Simulation summary

* Ag2Ba3O6 (I4/mmm): r²SCAN O p character at E_F 64 %
* PtCoO₃ (Fddd): r²SCAN+U mass per unit volume 8.82 g cm⁻³, ΔE vs. competing phases 184 meV per atom
* beta-Fe₄Se₅: r²SCAN mass per unit volume 4.71 g cm⁻³, ΔE vs. competing phases -55 meV per atom, atomization energy per atom 3.91 eV atom⁻¹
* Ga₂PdCa (Cmcm): r²SCAN formation energy per atom -0.70 eV atom⁻¹
* U2Pt2Sn (P4/mbm), no spin: r²SCAN mass per unit volume 15.32 g cm⁻³, atomization energy per atom 5.61 eV atom⁻¹, total DOS at the Fermi energy 1.825 per eV per atom
* SnCu₄Pd₂ (P4/nmm): r²SCAN formation energy per atom -0.13 eV atom⁻¹
* inverse spinel In₂MgS₄ (Imma): r²SCAN+rVV10 volume per atom 22.0 A^3/atom; vs measured: In2MgS4 (Fd-3m): volume 21.80 Å³/atom (diffraction)
* Mn2FePd3Sb3 (Imm2): r²SCAN mass per unit volume 7.95 g cm⁻³, ΔE vs. competing phases 59 meV per atom, atomization energy per atom 3.81 eV atom⁻¹, total DOS at the Fermi energy 0.21 per eV per atom